tetragonal ordered YSc<sub>0.5</sub>In<sub>0.5</sub>N<sub>2</sub> in P4/mmm, biaxially strained by +3% in the (001) plane, cell otherwise fixed; GGA-PBEsol (remark: without LO-TO splitting); highest zone-center phonon: 480 cm-1
rhombohedral ZnSiN<sub>2</sub> (zinc silicon nitride) in R3m, applied [1-100]–[0001] shear of +2.25%; r²SCAN; calculated smallest direct gap: 1.133 eV
triclinic SrAg<sub>2</sub>SiS<sub>3</sub>Se in P1; GGA-PBEsol; electron effective mass: 0.24 m_e
K2NiF4-type calcium orthosilicate in I4/mmm, uniaxial [110] strain of +2.4%; r²SCAN+D4; volume: 11 Å³/atom [experimental value: unstrained Ca2SiO4 (P21/c): volume = 12.36 Å³/atom (diffraction)]
orthorhombic V<sub>2</sub>NiPt<sub>2</sub>Pd in Pmm2; HSE12; calculated band gap: 0.0 eV
monoclinic Sr<sub>6</sub>AsN in C2/m; PET-MAD-S 1.6 (machine-learned potential); shear modulus (Hill average): 12.10 GPa; Young's modulus (Hill average): 30.23 GPa; Poisson's ratio (Hill average): 0.249; longitudinal speed of sound in a polycrystal: 3.360 km/s; transverse speed of sound in a polycrystal: 1.943 km/s; elastic Debye temperature: 188.1 K
monoclinic ordered Sr<sub>1.5</sub>Ca<sub>0.5</sub>MgSe<sub>3</sub> in C2; GGA-PBEsol; formation energy: -1.7 eV/atom
trigonal GaGeP in P3m1; r²SCAN+D3(BJ); volume: 21 Å³/atom
ZrAu4 in I4/m; GGA-PBEsol; formation energy: -0.5 eV/atom
monoclinic BiSb<sub>3</sub>S<sub>4</sub>Te<sub>2</sub> in Cm, uniaxial [010] strain of +2%; rVV10 (remark: without LO-TO splitting); highest zone-center phonon: 234 cm-1
orthorhombic ordered WIn<sub>0.5</sub>Ga<sub>0.5</sub>O<sub>4</sub> in Imm2; r²SCAN (remark: without LO-TO splitting); highest zone-center phonon: 770 cm-1
rhombohedral BaPtF in R-3m; GGA-PBEsol; bulk modulus: 79 GPa